{"formula": "HfZrS₄", "sg": "P2/m, No. 10", "case": "(100)-plane biaxial strain: +1%", "xc": "PBE+D3(BJ)", "volume [Å^3/atom]": 22.1}
{"formula": "MoTi₃NbN₅", "sg": "I4mm, No. 107", "case": "keeping the HfTi₃NbN₅ lattice", "xc": "GGA-PBEsol", "DOS near E_F (about ±0.2 eV) [states/eV per atom]": 0.493}
{"formula": "ScAlN₂", "sg": "R3m, No. 160", "xc": "HSE", "theoretical lowest direct bandgap [eV]": 4.441}
{"formula": "Ba₂Si₃Ge", "sg": "Imm2, No. 44", "case": "uniaxial [010] strain of +3%", "xc": "GGA-PBEsol", "lattice constant a [Å]": 4.498, "unit-cell edge length b [Å]": 4.856, "lattice parameter c [Å]": 14.16, "density [g/cc]": 4.633, "average nearest-neighbour interatomic distance [Å]": 2.673, "shortest center-to-vertex distance in the Si coordination polyhedron [Å]": 2.333}
{"formula": "simple cubic elemental antimony", "xc": "GGA-PBEsol", "remark": "doubtful", "DOS near E_F (about ±0.2 eV) [states/eV per atom]": 0.469, "mean carrier speed at the Fermi energy [10⁵ m/s]": 16.36}
{"formula": "wurtzite copper monoiodide", "sg": "P6₃mc, No. 186", "case": "uniaxial [0001] strain of +1%", "xc": "LDA", "volume [Å^3/atom]": 25.4, "experiment": "unstrained CuI (P63mc): volume 28.51 Å³/atom (diffraction)"}
{"formula": "HgTe", "sg": "F-43m", "case": "+1.6% uniaxial strain along [001]", "xc": "revPBE+D3(BJ)", "volume [Å^3/atom]": 35.1, "experiment": "unstrained HgTe (F-43m): volume 33.85 Å³/atom (diffraction)"}
{"formula": "Sn3Si", "sg": "P3m1", "xc": "GFN1-xTB (tight binding)", "lowest ω_opt(Γ) (< 0 if imaginary) [cm⁻¹]": 18.51}
{"formula": "MgCr₂Nb₂O₉", "sg": "Cmc2₁, No. 36", "xc": "PBE+U", "ΔH_f [eV per atom]": -2.71}
{"formula": "CdGeCl₆", "case": "ultrathin sheet", "xc": "GGA-PBEsol", "lattice constant a [Å]": 6.346, "average nearest-neighbour interatomic distance [Å]": 2.350, "thickness between the outermost atoms [Å]": 2.728}
{"formula": "LaYAl₂O₆", "sg": "P4/mmm, No. 123", "xc": "GGA-PBE", "volume [Å^3/atom]": 10.7}
{"formula": "alpha-quartz GeO2", "sg": "P3221", "case": "+2% biaxial strain in the (0001) plane", "xc": "HSE06@PBE", "theoretical E_g [eV]": 5.23, "experiment": "unstrained GeO2 (hexagonal, quartz type, P3121): band gap 6.6 eV"}